DFT results

With HSE06, we obtain for CsB3S5 in #1 (+1.5% uniaxial deformation along [100]) a computed E_g of 3.5 eV. Calculations on HfV2C2 in #166 (-1.5% uniaxial deformation along [11-20]) with r²SCAN yield a computed E_g of 0.0 eV. Calculations on CaSiCl6 in R-3 with GGA-PBEsol yield a computed E_g of 3.3 eV. Calculations on Ti3MoRu3Co in #99 (ε_biax = +3% in the (100) plane, all other strains zero) with HSE06 yield a computed E_g of 0.0 eV. Calculations on CuIr7 in #225 (ε_biax = -3% in the (001) plane, all other strains zero) with HSE06 yield a computed E_g of 0.0 eV. Calculations on CuCNS in #186 (-4.5% uniaxial deformation along [11-20]) with DD-r²SCANH yield a computed E_g of 3.9 eV. In the lab, unstrained CuCNS (P63mc) shows a band gap of 3.6 eV. With r²SCAN+rVV10, we obtain for PbGeAs2 in #122 (2 GPa) a computed E_g of 0.0 eV. Calculations on Cr4Fe2AlGa in #59 (-1% (010) biaxial strain) with MS-PBEl yield a computed E_g of 0.0 eV.